DFT results

1. InGa2N3 (indium gallium nitride) (P3m1), ε = +2.4% along [1-100], all other strain components zero: PBEsol average electron effective mass 0.06 m₀
2. chalcopyrite CdGeAs2, +1.5% (001) biaxial strain: MACE-MPA-0 (machine-learned potential) softest optical mode frequency at q = 0 (negative if unstable) 38.88 cm^-1
3. CuSn3O4 (P4mm), +1% biaxial strain in the (001) plane: rev-vdW-DF2 mean atomic volume 17 A^3/atom
4. LaScO3 (lanthanum scandium oxide) (P-3m1): PET-OMat-S (machine-learned potential) mean atomic volume 14 A^3/atom [measured: LaScO3 (Pnma): volume 13.31 Å³/atom (diffraction)]
5. lithium-intercalated graphite (LiC6), +3% (0001) biaxial strain: PET-OMAD-S (machine-learned potential) mean atomic volume 9 A^3/atom
6. weberite-type Na2NiAlF7: HSE06 largest atomic spin magnetic moment 1.759 μB [measured: Na2NiAlF7 (phase not stated): ordered moment 1.1 μB (for Ni, 4.2 K, neutron diffraction)]
7. MgZn2O3 (magnesium zinc oxide) (Cmc21): PBE+D3(BJ) (remark: doubtful: it includes the strain energy of another functional's geometry) formation energy from the elements -1.8 eV atom⁻¹
8. ZrPtSi2 (zirconium platinum silicide) (Pmn21): PBE density 8.925 g/cm3, mean nearest-neighbour distance 2.595 Å, lattice parameter a 4.092 Å, unit-cell parameter b 5.822 Å, lattice parameter c 5.349 Å, Pt-site bond length averaged over the 7 nearest neighbours 2.590 Å
9. defect chalcopyrite ZnGa2Se4 (I-4), -1% biaxial strain in the (001) plane: PBE average electron effective mass 0.14 m₀
10. FeOF (Pmn21), biaxially strained by -3.6% in the (001) plane, cell otherwise fixed: r2SCAN magnetic moment per atom 0.0 μB/atom
11. CoRhAs (cobalt rhodium arsenide) (P-62m): PET-OMat-S (machine-learned potential) (remark: without LO-TO splitting) highest optical phonon frequency at Γ 286 cm^-1
12. Zn5Se2Te3 (I-4m2), uniaxial [001] strain of +3%: PET-OMat-S+D3(BJ) (machine-learned potential) mean atomic volume 26 A^3/atom